Calculated properties

r2SCAN+D3(BJ) predicts that CsBeBrCl2 in Cc, no. 9 has a volume of 29.4 Å³ per atom.
HSE gives CuSn2Sb in R-3m, no. 166 a density of states within about 0.2 eV of the Fermi level of 0.434 states/eV per atom and a mean Fermi velocity of 10.03 10⁵ m/s.
HISS gives Pd2Sn3 in P-3m1 (on the lattice of Pd2Ga3) a density of states within about 0.2 eV of the Fermi level of 0.312 states/eV per atom.
MGGAC gives LiBaInSb2 in I-4m2, no. 119 a calculated smallest direct gap of 0.736 eV.
Experimentally, unstrained Bi4O7 (P-1) has a band gap of 1.89 eV (optical gap quoted from earlier work). evGW0@r2SCAN predicts that Bi4O7 in P-1, no. 2 (-1% biaxial strain in the (001) plane) has a calculated smallest direct gap of 2.651 eV.
r²SCAN predicts that Ga4AlNSb4 in R3m, no. 160 (remark: without LO-TO splitting) has a highest zone-center phonon frequency of 594 cm⁻¹.
r²SCAN gives Ta2W2Mo in I4mm (+3% uniaxial strain along [100]) a density of states within about 0.2 eV of the Fermi level of 0.501 states/eV per atom, an energy relative to the unstrained cell of 14.66 meV/atom and a uniaxial stress, positive in tension of 9.137 GPa.
GGA-PBEsol gives VFe3O6 in R3 (remark: not the ground state; doubtful: two programs disagree under PBEsol) an energy of mixing from Fe2O3 and V2O3 in the R-3c structure of 38.31 meV/atom.
r²SCAN predicts that alpha-GeTe in R3m, no. 160 (-0.5% uniaxial strain along [1-100]) has a lowest optical phonon at the zone centre (negative if imaginary) of 105.9 cm⁻¹.
r2SCAN+D3(BJ) predicts that BiSbSeTe2 in P2/m, no. 10 has a calculated band gap of 0.34 eV.
GGA-PBEsol predicts that LuIn2GaO6 in P-6m2, no. 187 has an elastic constant C33 of 242.8 GPa, an elastic constant C44 of 64.21 GPa, a Poisson's ratio (Hill average) of 0.346, a longitudinal speed of sound in a polycrystal of 5.671 km/s, a transverse speed of sound in a polycrystal of 2.751 km/s and an elastic Debye temperature of 393.8 K.
TPSS gives MgIr2In in P4/mmm, no. 123 a formation energy of -0.24 eV per atom.